[GW (G0W0 from PBE)] half-Heusler NiSbY, at 4.5 GPa: calculated bandgap energy = 0.9 eV
[LDA] kotulskite (PdTe) (P63/mmc): density of states within about 0.2 eV of the Fermi energy = 0.486 states/eV per atom, Fermi velocity averaged over the Fermi surface = 5.945 10⁵ m/s
[PBE0] aluminum antimonide: calculated E_g (direct) = 3.056 eV [expt.: smallest direct gap = 2.3 eV (zincblende, 295 K, critical point E0, electroreflectance)]
[MACE-MPA-0 (machine-learned potential)] D022 vanadium trialuminide (I4/mmm, tetragonal), -2.4% uniaxial strain along [110]: lowest optical phonon frequency at Γ (imaginary shown as negative) = 204.4 cm^-1
[Stillinger-Weber (force field)] zinc telluride, -0.8% biaxial strain in the (001) plane: lowest optical phonon frequency at Γ (imaginary shown as negative) = 280.1 cm^-1
[PBEsol] Al3BN2P2 (P-4m2, tetragonal), +2.4% uniaxial strain along [001]: bulk modulus K = 146 GPa
[PBEsol] zinc oxide, -0.75% biaxial strain in the (0001) plane: lattice parameter a = 3.207 Å, length of lattice vector c = 5.255 Å, volumetric mass density = 5.773 g/cc, nearest-neighbor distance averaged over all atoms = 1.965 Å, min. O–1NN distance = 1.965 Å, distance from oxygen to the furthest atom in its first coordination sphere = 1.971 Å [expt.: unstrained ZnO (P63mc): a = 3.25, c = 5.206 Å, density = 5.66 g/cm³ (300 K)]
[r²SCAN] Ta2Nb3 (R-3m): lowest optical phonon frequency at Γ (imaginary shown as negative) = 109.4 cm^-1
[PET-OMAD-S (machine-learned potential)] KCu2Se2 (potassium copper selenide) (I4/mmm, tetragonal): ΔH_f = -0.5 eV/atom
[r²SCAN] rhombohedral copper scandium oxide: electron band mass = 0.70 m_e
[WC] cubic antiperovskite NSbSr3, at 1 GPa: calculated E_g (direct) = 0.149 eV [expt.: NSbSr3 (Pm-3m) at ambient pressure: band gap = 1.15 eV (powder, diffuse reflectance)]
[PET-OMat-S (machine-learned potential)] PtSnO2 (platinum tin oxide) (R-3m, rhombohedral): elastic modulus C44 = 17.02 GPa, ν (Hill average) = 0.413, polycrystalline P-wave velocity = 3.813 km/s, polycrystalline shear wave velocity = 1.468 km/s, elastic Debye temperature θ_D = 200.3 K